compound, space group, system, functional, remark, result, observed
BaCuSn, Imm2, -, HSE06 hybrid DFT, doubtful: it includes the strain energy of another functional's geometry, enthalpy of formation -0.4 eV per atom, -
Rb₂NbSeCl₅, I4mm, under an applied pressure of 6 GPa, r²SCAN+D3(BJ), -, atomic volume 23 Å³ per atom, -
ZnAl2SnO6, R3, -, G0W0+BSE, -, n at 589 nm including e–h interaction 1.924, -
Mg₂FeH₆, Fm3̄m, -, vdW-DF, doubtful, hole effective mass mh* harmonically averaged over directions 6.364 m₀, -
chalcopyrite CuAlS2, I-42d, +3% uniaxial strain along [001], r2SCAN meta-GGA, -, lowest Γ-point phonon frequency excluding acoustic modes (imaginary reported as negative) 84.08 cm^-1; average electronic part of the relative permittivity 6.017; direction-averaged n(0) 2.453; optical anisotropy Δn (ne − no) 0.019, "unstrained CuAlS2 (chalcopyrite, I-42d): refractive index = 2.4"
KNaZnS₂, C2/c, -, r2SCAN meta-GGA, -, atomic volume 25 Å³ per atom, -
BiSbOS₂, P4/nmm, "(001) biaxial strain, ε = +3%", SevenNet-l3i5+D3(BJ) (machine-learned potential), -, energy difference ΔE with respect to the unstrained lattice 19.06 meV/atom; mean in-plane stress (negative in compression) 4.859 GPa, -
InSb₃SeTe₅, R3m, -, r²SCAN+D3(BJ), -, atomic volume 31 Å³ per atom, -
MgVO₃, Cmcm, -, PBEsol+SOC, -, net magnetic moment μ 0.2 μB per atom, -
ordered Sr₂AsBr₀.₅I₀.₅, R3̄m, -, GGA-PBEsol, -, electron effective mass 0.40 m₀, -
LuInN₂, I4₁/amd, -, HSEsol, -, calculated band gap 2.1 eV, -
Sc2Mn3Ir, R-3m, -, HSE06 hybrid DFT, doubtful: it relaxed to a cell whose proportions differ from the given one's by over 8%, atomic volume 18 Å³ per atom, -
alpha-AgAlO₂, -, "(101̄0) biaxial strain, ε = +0.75%", GGA-PBEsol, -, atomic volume 11 Å³ per atom, unstrained AgAlO2 (P63/mmc): volume = 11.09 Å³/atom (diffraction)
Ni₅PtCo₂, I4/mmm, -, LDA (VWN), -, net magnetic moment μ 0.9 μB per atom, -
InPdCu₂Sn₈, I4/mmm, -, GGA-PBEsol, -, enthalpy of formation -0.1 eV per atom, -
Ti₂MoGa, P4/mmm, -, HSE06 hybrid DFT, -, DOS within ~0.2 eV of EF 0.408 states/eV per atom; avg. Fermi velocity vF 5.466 10⁵ m/s, -
GaAl₂P₃, Imm2, -, GGA-PBEsol, without LO-TO splitting, highest-frequency Γ mode without LO–TO splitting 440 cm^-1, -
Fe₇Al₂, P3̄m1, "(0001) biaxial strain, ε = +3.6%", r²SCAN+rVV10, -, DOS within ~0.2 eV of EF 0.498 states/eV per atom; spin polarisation in the vicinity of the Fermi level -38.80 %; max. atomic spin moment ms 2.701 Bohr magnetons, -
In₃P₂As, C222, -, r2SCAN meta-GGA, -, unit-cell parameter a 5.973 Å; b 17.91 Å; lattice constant c 5.974 Å; density ρ 5.001 g/cm^3; mean nearest-neighbour distance 2.575 Å, -
GaSe, P63/mmc, -, HSE06+D3(BJ), doubtful: it includes the strain energy of another functional's geometry, enthalpy of formation -0.3 eV per atom, GaSe (phase not stated): formation enthalpy = -161.2 kJ/mol
SrMg₂H₆, P4/mmm, under an applied pressure of 12 GPa, HSE06 hybrid DFT, -, lowest Γ-point phonon frequency excluding acoustic modes (imaginary reported as negative) -225.6 cm^-1, -
GaAlB₃N₅, R3m, "(0001) biaxial strain, ε = +1.5%", GGA-PBEsol, -, ε(0) 10, -
ordered Mg₀.₂₅Zn₀.₇₅S₀.₅Se₀.₅, Fmm2, -, r2SCAN meta-GGA, -, enthalpy of formation -1.1 eV per atom, -
Sn₇C, P4̄3m, -, GGA-PBEsol, -, atomic volume 29 Å³ per atom, -